CdZn<sub>7</sub>O<sub>8</sub> (P3m1) was studied in PBEsol, where its calculated lowest direct bandgap equals 0.181 eV. Within PBEsol, BeZnTe<sub>2</sub> (Pmn2<sub>1</sub>) is found to have a calculated lowest direct bandgap of 1.778 eV. gold(I) iodide (C2/m) was studied in DD-RSH-CAM, where its calculated lowest direct bandgap equals 3.001 eV. MgHfSiO5 (Cc) (at 4 GPa) was studied in HSE06, where its calculated lowest direct bandgap equals 6.286 eV. Within HSE06, Ge<sub>2</sub>Si (P-3m1) (biaxially strained by +1.5% in the (0001) plane) is found to have a calculated lowest direct bandgap of 0.923 eV. fergusonite yttrium tantalate (C2/c) (+2% uniaxial strain parallel to [100]) was studied in r2SCAN+SOC, where its calculated lowest direct bandgap equals 4.862 eV. In the lab, unstrained YTaO4 (C2/c) shows an optical gap of 5.0 eV (single crystal, absorption edge from Tauc plots of polarized transmittance). Ca<sub>2</sub>LaBiO<sub>6</sub> (C2/m) (at the lattice parameters of Ca<sub>2</sub>LaNbO<sub>6</sub>) was studied in r2SCAN, where its calculated lowest direct bandgap equals 2.661 eV. BeCdGe<sub>2</sub>As<sub>4</sub> (I-4) was studied in B1WC, where its calculated lowest direct bandgap equals 1.108 eV. Rb<sub>2</sub>CdThSe<sub>4</sub> (P2/m) was studied in DD-PBE0, where its calculated lowest direct bandgap equals 2.925 eV. Ga<sub>4</sub>P<sub>3</sub>Bi (P-43m) was studied in r2SCAN50, where its calculated lowest direct bandgap equals 2.595 eV. In<sub>5</sub>P<sub>4</sub>Sb (Imm2) (-3.6% biaxial (100) strain at constant perpendicular cell length) was studied in PBEsol, where its calculated lowest direct bandgap equals 0.404 eV. Pb<sub>2</sub>SSe (I4<sub>1</sub>/amd) was studied in AM05, where its calculated lowest direct bandgap equals 0.256 eV. When PbS0.5Se0.5 (alloy, Fm-3m) is measured, the band gap is 0.33 eV (300 K). Al<sub>6</sub>P<sub>3</sub>As<sub>2</sub>Sb (P3m1) (at the lattice parameters of Ga<sub>6</sub>P<sub>3</sub>As<sub>2</sub>Sb) was studied in HSE06, where its calculated lowest direct bandgap equals 1.162 eV. Within HISS, BeHgGeSe<sub>4</sub> (I-4) is found to have a calculated lowest direct bandgap of 2.204 eV, a harmonic mean of the directional hole effective masses of 0.312 mₑ, a G<sub>VRH</sub> of 26.88 GPa, an aggregate Young's modulus Y (VRH) of 67.78 GPa, a c<sub>11</sub> of 70.45 GPa and a c<sub>12</sub> of 31.15 GPa. Within GW (G₀W₀@HSE06), beta-molybdenum disilicide (P6<sub>2</sub>22) is found to have a calculated lowest direct bandgap of 0.890 eV. GaAl<sub>3</sub>N<sub>4</sub> (R3m) (at p = 12 GPa) was studied in vdW-DF3-opt1, where its calculated lowest direct bandgap equals 3.454 eV. Experiment gives GaAl3N4 (alloy, P63mc) a band gap of 5.2 eV (film, doped, 295 K, photoluminescence). Al2Se3 (Imm2) was studied in r2SCAN, where its calculated lowest direct bandgap equals 2.022 eV. Experimentally, Al2Se3 (defect wurtzite, P63mc) has a band gap of 3.1 eV (300 K). Within TM, lead dioxide (P4<sub>2</sub>/mnm) (at the lattice parameters of SnO<sub>2</sub>) (remark: doubtful: the gap is so narrow that the bands may be crossed or inverted) is found to have a calculated lowest direct bandgap of 0.217 eV. CsRb5Au2Br4 (C2/m) (-1.5% biaxial strain in the (001) plane, other dimensions held) was studied in HSE06, where its calculated lowest direct bandgap equals 3.754 eV. Within M06-HF, AlGaN2 (R3m) is found to have a calculated lowest direct bandgap of 10.53 eV. LiInSSe (I2<sub>1</sub>2<sub>1</sub>2<sub>1</sub>) (-3% uniaxial strain parallel to [100]) was studied in HISS, where its calculated lowest direct bandgap equals 3.239 eV. Within evGW0@r2SCAN, AgZnInSe<sub>3</sub> (Cm) (at the lattice parameters of AgCdInSe<sub>3</sub>) is found to have a calculated lowest direct bandgap of 0.642 eV. Within DD-PBE0+SOC, hafnium titanate (I4<sub>1</sub>md) (+2.4% uniaxial strain parallel to [001]) is found to have a calculated lowest direct bandgap of 4.181 eV. Hf2N2O (I4/mmm) was studied in r2SCAN, where its calculated lowest direct bandgap equals 2.706 eV.